Computed values

HSE06@PBE run on rutile-type SiO2, (100) facet, 12.7 Å film finished: calculated min. direct gap = 6.523 eV [measured: bulk SiO2 (P42/mnm): optical gap = 8.75 eV (single crystal, 290 K, optical absorption threshold)]
PBE0+D3(BJ)-ATM run on Cu2SO4 [Fddd], isolated sheet, 3 layers finished: calculated min. direct gap = 4.101 eV
DFT-PBEsol run on CsCl-type CsI [Pm-3m], (110) surface, 16.5 Å film finished: calculated min. direct gap = 3.310 eV [measured: bulk CsI (Pm-3m): band gap = 6.37 eV]
HSE06@PBE run on In2AlAs3 [Imm2], (010) surface, 6.3 Å film finished: calculated min. direct gap = 1.578 eV
DFT-PBE run on ordered GeS0.2Te0.8 [Cm] finished: calculated min. direct gap = 0.458 eV
hybrid DFT (HSE06) run on Al3PAsSb [Imm2], (010) facet, 8.2 Å film finished: calculated min. direct gap = 1.811 eV
rSCAN run on α-GeSe [Pnma], sheet, 2 layers finished: calculated min. direct gap = 1.206 eV [measured: GeSe (Pnma): smallest direct gap = 1.52 eV (nanostructure, 4 layers, diffuse reflectance)]
DFT (LDA) run on Si2GeSn [R3m] (remark: doubtful: the gap is so narrow that the bands may be crossed or inverted) finished: calculated min. direct gap = 0.126 eV